Ir1 Pt1 (Pm$\bar{3}$m, no. 221)
functional: DFT-PBE
atomic volume: 15.4 Å3/atom

ordered Ta$_{0.5}$Nb$_{0.5}$C (R$\bar{3}$m, no. 166), +3.6% biaxial strain parallel to (0001)
functional: DFT-PBE
perpendicular strain ε$_{⊥}$ along the (0001) normal: -2.497 %

B3 C1 Mn1 Y1 (Pbam, no. 55)
functional: DFT-PBE
atomic volume: 9.2 Å3/atom

Ag2 N3 P1 Rb2 Ti2 (Fmm2, no. 42)
functional: PW91
remark: doubtful
m$_{h}$* (harmonic average over directions): 0.421 m_0

Al1 In2 N6 Sc3 (P3m1, no. 156), biaxially strained by +1.5% in the (0001) plane, cell otherwise fixed
functional: DFT-PBEsol
m$_{h}$* (harmonic average over directions): 0.559 m_0
strain energy: 7.568 meV atom⁻¹
average of the two in-plane principal stresses (tension taken as positive): 7.289 GPa

zinc-blende AlP, +2.25% biaxial strain parallel to (001)
functional: GW (G₀W₀@PBEsol)
calculated direct band gap: 3.620 eV
experimental value: unstrained AlP (F-43m): smallest direct gap = 3.6 eV (298 K, at zone centre)

ordered PbHf$_{0.5}$Ti$_{0.5}$O$_{3}$ (P4mm, no. 99)
functional: SevenNet-0 (machine-learned potential)
atomic volume: 13.9 Å3/atom

β-tridymite SiO$_{2}$ (P6$_{3}$/mmc, no. 194), +1.6% biaxial strain parallel to (10$\bar{1}$0)
functional: BKS (force field)
atomic volume: 17.2 Å3/atom
experimental value: unstrained SiO2 (P63/mmc): volume = 15.23 Å³/atom (diffraction)

wurtzite MgO (P63mc), -1% biaxial strain in the (10-10) plane
functional: GW (G₀W₀@PBE)
calculated E$_{gap}$: 5.58 eV
experimental value: unstrained MgO (Fm-3m): band gap = 7.7 eV (approximate)

S2 Se2 Sn1 Zr1 (P$\bar{3}$m1, no. 164)
functional: LAK
calculated direct band gap: 1.286 eV

rock-salt ZnO (Fm-3m), +0.8% biaxial strain in the (001) plane
functional: WC
conduction-band effective mass: 0.18 m_0
experimental value: unstrained ZnO (phase not stated): electron mass = 0.27 m_e (4 K)

Ge3 Hf1 Sn4 (P3m1, no. 156)
functional: SevenNet-l3i5 (machine-learned potential)
formation energy per atom: 0.19 eV atom⁻¹

NaCl-type ZnTe
functional: DFT-r2SCAN
atomic volume: 23.5 Å3/atom
experimental value: ZnTe (F-43m): volume = 28.22 Å³/atom (diffraction)

Fe5PtNi4 (P4/mmm), +3.6% shear strain between [100] and [001]
functional: DFT-PBEsol
average nearest-neighbor distance ⟨d$_{NN}$⟩: 2.460 Å
shortest Fe–neighbor distance in the first coordination shell: 2.450 Å
d$_{max}$ from Fe to its first coordination shell: 2.690 Å

Fe1 Te2 Zn1 (P$\bar{4}$m2, no. 115)
functional: DFT (LDA)
net magnetic moment μ: 0.00 μB/atom

Hf2Zr2C3N (R3m), +3% uniaxial strain along [0001], other dimensions held
functional: SCAN
density of states N(E) averaged over approximately E$_{F}$ ± 0.2 eV: 0.159 states/eV per atom